DFT results

Cs2NaVO4 in P21/m by r2SCAN+rVV10 -> net spin moment 0.00 μ_B/atom
Ti3C2P in P63/mmc by r2SCAN -> incompressibility 215 GPa
irarsite (IrAsS) in P213, cubic, (100) surface by r2SCAN+rVV10 -> VBM depth below vacuum 5.24 eV
matlockite-type BiOBr, temperature: 300, mass of: Br, mass: 126.9 by Boltzmann equation in r2SCAN+rVV10, with Br's mass set to 126.9 -> Tr(κ_ph)/3 at T = 300 K from the phonon Boltzmann equation at the r2SCAN level, with one atomic species assigned a different mass 3.93 W/m·K, r2SCAN Boltzmann-transport lattice thermal conductivity κ_l along the best-conducting direction at 300 K after mass substitution on one element 5.46 W/m·K, lattice thermal conductivity along the least conductive direction at 300 K (BTE, r2SCAN, one element's atomic mass modified) 0.86 W/m·K, r2SCAN-BTE phonon thermal conductivity anisotropy factor (highest/lowest direction) at 300 K after changing the atomic mass of one element 6.35, isotopically pure average lattice thermal conductivity at 300 K (r2SCAN, BTE, one element's mass changed) 3.94 W/m·K, average phonon linewidth-to-frequency ratio at 300 K from the r2SCAN Boltzmann transport equation with the mass of one element modified 3.31 %
HgIn4Te3 in C2/m, (001) surface by r2SCAN+rVV10 -> surface energy per unit area 0.32 J/m²
Fe5B6(111) surface in Cmmm, orthorhombic by r2SCAN -> vacuum work function 5.01 eV
AgNiF6 in P-1, triclinic by r2SCAN -> net spin moment 0.12 μ_B/atom
double perovskite Sr2CoTeO6 by r2SCAN+U -> shear modulus G 57 GPa, modulus of elasticity 151 GPa
HoFeO3 perovskite by r2SCAN -> atomic volume 11.1 Å³/atom; vs experiment: volume 11.22 Å³/atom (diffraction)
TbPdIn in P-62m, gap: HSE06 by an index that was given by hand (remark: with an index that was given by hand) -> reticle-induced offset in best focus between two pitches 16.2 nm, thickness needed to block 193 nm light to OD 3 68 nm, contrast of the reticle's dense line/space pattern 93.8 %, n_film(193 nm) 0.80, extinction coefficient k of the film at 193 nm 1.69
pyrophanite (MnTiO3) in R-3, rhombohedral by r2SCAN+U -> integrated intensity of the strongest infrared band 1784 km/mol per formula unit, volume-normalised total infrared band strength 109.96 km/mol per Å³, relative contribution of the strongest band to the total infrared intensity 30 %, maximum zone-center phonon frequency without the nonanalytic correction 676 cm-1; vs experiment: highest zone-centre phonon 684 cm⁻¹ (ilmenite, ceramic, 300 K, Raman spectroscopy)
ZrPd2 in I4/mmm, tetragonal by Meep, on r2SCAN -> WGP extinction ratio at 365 nm 48.7 dB, wire-grid transmission for the passed polarisation at 365 nm 60 %
Ba3SnN in P63/mmc, hexagonal by r2SCANh -> theoretical band gap 0.00 eV
Sc2TeSe2 in Immm, orthorhombic by r2SCAN+rVV10 -> lattice contribution to the thermal conductivity along a at 300 K (Boltzmann transport, r2SCAN functional) 7.40 W/m·K, lattice thermal conductivity along the b axis at 300 K (BTE, r2SCAN) 7.60 W/m·K, phonon thermal conductivity along the c axis at 300 K from r2SCAN Boltzmann transport calculations 4.40 W/m·K, Λ at κ_cum/κ_L = 0.5 (r2SCAN phonon BTE, 300 K) 27.9 nm, average lattice thermal conductivity κ_L at 300 K without isotope scattering (Boltzmann transport equation, r2SCAN) 6.57 W/m·K, proportion of heat-carrying phonon scattering due to four-phonon interactions in an r2SCAN BTE calculation at 300 K 14.8 %
Ni2ZnSi2 in P-3m1, (02-21) surface, no spin by r2SCAN -> surface energy per unit area 1.51 J/m²
BaAl2Se4 in Cccm, orthorhombic by HSE06, with r2SCAN's spin-orbit correction -> theoretical band gap energy E_g of the photodiode material 3.90 eV